We ran r2SCAN on Pt3Ag4 in R-3m and found that its mean atomic volume is 16 Å³ per atom.
When Heusler SnHfCo2 is calculated with r2SCAN, the mean atomic volume is 15 Å³ per atom. In the lab, SnHfCo2 (Fm-3m) shows a volume of 15.03 Å³/atom (diffraction).
When Fe3C in P6322 is calculated with r2SCAN, the mean atomic volume is 10 Å³ per atom. Experimentally, Fe3C (Pnma) has a volume of 9.66 Å³/atom (60 K, diffraction).
We ran r2SCAN on Ag2Mg7 in C2/m, No. 12 and found that its mean atomic volume is 20 Å³ per atom.
We ran r2SCAN+rVV10 on 1T-cobalt ditelluride and found that its mean atomic volume is 22 Å³ per atom. In the lab, CoTe2 (Pnnm) shows a volume of 21.60 Å³/atom (diffraction).
When V3TiN4 in Pm-3m, No. 221 is calculated with r2SCAN, the mean atomic volume is 9 Å³ per atom.
When ZnTi3O in P4/mbm, No. 127 is calculated with r2SCAN, the mean atomic volume is 14 Å³ per atom.
When Sr2BeSi2O7 in P-421m is calculated with r2SCAN, the mean atomic volume is 13 Å³ per atom.
When CaYZn4 in Immm is calculated with r2SCAN, the mean atomic volume is 21 Å³ per atom.
When Au3SnAs7 in P21/m is calculated with r2SCAN, the mean atomic volume is 23 Å³ per atom.
When Al2Sc3B2 in Cmmm, No. 65 is calculated with r2SCAN, the mean atomic volume is 15 Å³ per atom.
When Sc2GeTe4 in C2/m is calculated with r2SCANh, the mean atomic volume is 30 Å³ per atom.
When La2Cu4Zn5 in Fmmm is calculated with r2SCAN, the mean atomic volume is 18 Å³ per atom.
When Sr2GeSe2S2 in Ama2, No. 40 is calculated with r2SCAN, the mean atomic volume is 27 Å³ per atom.
When TaCu2LiSe4 in P-42m, No. 111 is calculated with HSE06, the mean atomic volume is 26 Å³ per atom.
When GaMg3Li in Cmcm, No. 63 is calculated with r2SCAN, the mean atomic volume is 19 Å³ per atom.
When LaAuO2 in P63/mmc is calculated with HSE06, the mean atomic volume is 19 Å³ per atom.
When CdZn4O5 in I-4m2 is calculated with r2SCAN, the mean atomic volume is 13 Å³ per atom.
We ran HSE06+D3 on chalcopyrite Ga2AsP in I-42d and found that its mean atomic volume is 21 Å³ per atom.
We ran HSE06 on Sr2GeO4 (strontium orthogermanate) in I4/mmm, No. 139 and found that its mean atomic volume is 13 Å³ per atom.
We ran HSE06 on ZrCa4N4 in P-1, No. 2 and found that its mean atomic volume is 17 Å³ per atom.
We ran r2SCAN on ilmenite FeTiO3 in R-3 and found that its mean atomic volume is 10 Å³ per atom. In experiments on it, the volume is 10.53 Å³/atom (diffraction).
We ran r2SCAN on Ni2Ba2I in P-6m2, No. 187 and found that its mean atomic volume is 30 Å³ per atom.
We ran r2SCAN on TlPd5P in P4/mmm, No. 123 and found that its mean atomic volume is 16 Å³ per atom.